Computed values

At the r2SCAN+U ΔSCF, scaled to measurement level, GaYLiPN4 [I-4, #82] shows an estimated energy of the first Ce³⁺ 4f–5d absorption band of 2.83 eV.
At the r2SCAN+U ΔSCF, scaled to measurement level, Lu2CaO4 [Pnma, #62] (site: Lu) shows an estimated energy of the first Ce³⁺ 4f–5d absorption band of 2.46 eV.
At the PBEsol ΔSCF, scaled to measurement level, AcCs2F5 [Pnma, #62] shows an estimated energy of the first Ce³⁺ 4f–5d absorption band of 4.19 eV.
According to PBEsol ΔSCF, scaled to measurement, GdLu2H3O3 [I-4m2] has an estimated energy of the first Ce³⁺ 4f–5d absorption band of 2.34 eV.
At the r2SCAN+U ΔSCF, scaled to measurement level, CaFe2O4-type Sc2SrO4 shows an estimated energy of the first Ce³⁺ 4f–5d absorption band of 2.73 eV.
At the r2SCAN+U ΔSCF, scaled to measurement level, BaCaSiO4 [P3] (remark: in a strongly distorted host) shows an estimated energy of the first Ce³⁺ 4f–5d absorption band of 3.27 eV.
According to PBEsol ΔSCF, scaled to measurement, GdKO2 [R-3m, #166] has an estimated energy of the first Ce³⁺ 4f–5d absorption band of 2.50 eV.
According to r2SCAN+U ΔSCF, scaled to measurement, SrBaCs2H6 [P21/c, #14] has an estimated energy of the first Ce³⁺ 4f–5d absorption band of 2.34 eV.
At the r2SCAN+U ΔSCF, scaled to measurement level, CuCa3Sr3Li8P3N12 [P21, #4] shows an estimated energy of the first Ce³⁺ 4f–5d absorption band of 1.58 eV.
According to r2SCAN+U ΔSCF, scaled to measurement, Al3YS6 [P4/ncc, #130] has an estimated energy of the first Ce³⁺ 4f–5d absorption band of 3.13 eV.
According to r2SCAN+U ΔSCF, scaled to measurement, rhombohedral alite (Ca3SiO5) has an estimated energy of the first Ce³⁺ 4f–5d absorption band of 3.01 eV.
According to r2SCAN+U ΔSCF, scaled to measurement, calcium ferrite-type Al2CaO4 [Pnma, #62] has an estimated energy of the first Ce³⁺ 4f–5d absorption band of 2.65 eV.